We ran HSE on Si substituting for As in InAl2P2As (P3m1) (1 in 9) and found that its theoretical widest gap near the Fermi level is 1.806 eV, its theoretical gap between filled and empty levels is 0.000 eV and its largest spin moment on one atom is 0.089 μB.

We ran GGA-PBEsol on V$_{O}$ (q = 0) in wurtzite MgO (36-atom cell) and found that its theoretical widest gap near the Fermi level is 2.100 eV and its theoretical gap between filled and empty levels is 2.100 eV. In experiments on undoped MgO (Fm-3m), the band gap is 7.8 eV.